Calculated properties

Within PET-OMat-S+D3(BJ) (machine-learned potential), BaPbZr₂O₆ [Pmm2] is found to have a V/N of 14.8 A^3/atom.

Within GFN1-xTB (tight binding), a sheet of Mo2SSe3 is found to have a direction-averaged hole mass m_h (harmonic mean) of 1.962 m_e.

CdTiBi₂ [R3m] was studied in PBEsol, where its V/N equals 28.0 A^3/atom.

Within B3LYP, Sc₂GaAlO₆ [Cm] (ε_[100] = +1.5%, uniaxial) (remark: doubtful: the k-points may have missed a band edge, or a crossing of bands) is found to have a calculated band gap of 4.94 eV.

Within r²SCAN, Sn₂ZrNbO₆ [R3m] is found to have a D(E) averaged from about 0.2 eV below to about 0.2 eV above E_F of 0.535 states/eV per atom.

Within SCAN, WVS2Se2 [P3m1] (-2% biaxial strain in the (0001) plane) is found to have a net magnetic moment μ of 0.15 μ_B/atom.

Hf₃Nb₂Se₈Te₂ [P3m1] was studied in LDA (remark: doubtful: it includes the strain energy of another functional's geometry), where its enthalpy of formation equals -0.99 eV per atom.

SnSi₂C₃ [I4̄m2] (biaxially strained by +2.4% in the (001) plane, cell otherwise fixed) was studied in PBEsol, where its direction-averaged hole mass m_h (harmonic mean) equals 0.417 m_e and its average in-plane stress (σ_xx + σ_yy)/2 (tensile > 0) equals 9.642 GPa.

Within PET-OMAD-S (machine-learned potential), La₃Mo₂N₃O₄ [Immm] is found to have a Hill shear modulus of 55.78 GPa, a VRH-averaged elastic modulus E of 151.2 GPa, a Poisson's ratio (Voigt–Reuss–Hill average) of 0.355, a longitudinal wave speed c_L in a polycrystal of 5.811 km/s, a shear sound speed (polycrystalline) of 2.754 km/s and an elastic-constant Debye temperature T_D of 387.9 K.

A sheet of WMoSe₄ (fixed WMoS₄ cell) was studied in HSE06@PBE, where its calculated minimum direct band gap equals 1.900 eV.

Within PBEsol, L10 iron palladium [P4/mmm] is found to have a D(E) averaged from about 0.2 eV below to about 0.2 eV above E_F of 0.629 states/eV per atom, an average v_F of 4.906 10⁵ m/s, a spin polarization P close to the Fermi level of -57.84 % and a highest spin moment of any atom of 2.858 Bohr magnetons. As measured, it has an ordered moment of 3.01 μB (for Fe, extrapolated from room temperature to 0 K, by neutron diffraction).

Within MS2, CuIn₄ [Ccce] (remark: doubtful: it includes the strain energy of another functional's geometry) is found to have an enthalpy of formation of 0.01 eV per atom.